Computed values

Al6Cu5Ni in P-3m1, No. 164, compare: mixture
functional: DFT-LDA
calculated LDA band gap: 0.00 eV

K2Nb2O12Si3 in P213, No. 198, compare: mixture
functional: DFT-LDA
calculated LDA band gap: 3.60 eV

NbPdZn2 in Fm-3m, No. 225, compare: mixture
functional: DFT-LDA
calculated LDA band gap: 0.00 eV

SrBi in P63/mmc, compare: mixture
functional: DFT-LDA
calculated LDA band gap: 0.00 eV

CsCl-type AgBr in Pm-3m, compare: structure
functional: DFT-LDA
calculated LDA band gap: 0.00 eV
measured: AgBr (Fm-3m): band gap 2.69 eV (an indirect gap, at 4.2 K, by optical absorption, on a pure crystal)

Zr2AlC MAX phase in P63/mmc, compare: mixture
functional: DFT-LDA
calculated LDA band gap: 0.00 eV